SnN2 (space group Pa-3); HSE06 hybrid DFT; theoretical direct gap Eg^dir: 2.66 eV
Rb2Si4O9 (space group P6_3/m, No. 176), (10-10) slab; r2SCAN meta-GGA; IP: 5.81 eV
Sm2Pt3Ge5 (space group Ibam, No. 72); r2SCAN meta-GGA (remark: 4f levels left out); theoretical band gap: 0.00 eV
Na6MgScAl3SnO12 (space group C2); r2SCAN meta-GGA; formation energy: -2.61 eV/atom
GaSnTaO6 (space group Pbcn, No. 60); r2SCAN meta-GGA; energy of the self-trapped electron level below the conduction band edge: 1.48 eV; EST (electron): 0.37 eV
LaBiMg6O9 (space group P2_1/m, No. 11); r2SCAN meta-GGA; compression modulus: 99 GPa
chalcopyrite CuBTe2; r²SCAN+rVV10 (remark: with spin-orbit coupling); decomposition energy ΔEd (compound minus competing phases): 146 meV/atom
NiWN2 (space group P6_3/mmc, No. 194); r2SCAN meta-GGA; shear modulus μ: 161 GPa; Young's modulus E: 408 GPa
FeCoB (space group Ima2, No. 46), (233) slab; r2SCAN meta-GGA; surface energy per unit area: 2.77 J/m²
Ta6CN2 (space group P-31m), (2-1-11) surface; r2SCAN meta-GGA; work function φ: 4.61 eV
ordered ZnTe0.5S0.5 (space group Cm, No. 8), (40-1) slab; r2SCAN meta-GGA (remark: may be polar); surface energy per unit area: 0.45 J/m²
Gd2Si2O7 (space group P-1, No. 2); r2SCAN meta-GGA; crystallographic density Dx: 5.91 g/cc; decomposition energy ΔEd (compound minus competing phases): -24 meV/atom; cohesive energy (E_coh): 6.83 eV/atom; vs observed: density 5.99 g/cm³ (type B (triclinic), powder, X-ray density)
Tl2CN2 (space group I4/mmm, No. 139), (001) slab; r²SCAN+rVV10; work function φ: 3.23 eV
BaPb2F6 (space group Immm, No. 71); r²SCAN+U; magnetization M: 0.00 μB per atom
CsSc21B24Sb6N6 (space group P-62m); r2SCAN meta-GGA; crystallographic density Dx: 4.41 g/cc; cohesive energy (E_coh): 5.86 eV/atom; D(EF): 0.232 per eV per atom
NiTe3 (space group Pnnm), (101) surface, no spin; r²SCAN+rVV10; work function φ: 4.86 eV
FeVO4 (space group P-43m, No. 215); r²SCAN, at 300 K with vibrations; V(300 K) from r2SCAN with phonon contributions: 11.87 Å³/atom; vs observed: FeVO4 (Cmcm): volume 11.86 Å³/atom (diffraction)
ZrZn3 (space group Fm-3m); r2SCAN meta-GGA; compression modulus: 109 GPa
K2PtP2 (space group Cmcm, No. 63); r²SCAN+rVV10; volume per atom: 25.7 Å³/atom
Nb11RuSi24 (space group C222); r2SCAN meta-GGA; formation energy: -0.35 eV/atom
WCo6Ge (space group Fm-3m, No. 225); r2SCAN meta-GGA; magnetization M: 0.00 μB per atom
Ta3In2C2 (space group P6_3/mmc, No. 194); r2SCAN meta-GGA; volume per atom: 15.6 Å³/atom
HfTe2 (space group Fd-3m, No. 227); optB86b-vdW; volume per atom: 30.5 Å³/atom
Mg25Al2O28 (space group R-3m, No. 166); r2SCAN meta-GGA; volume per atom: 9.5 Å³/atom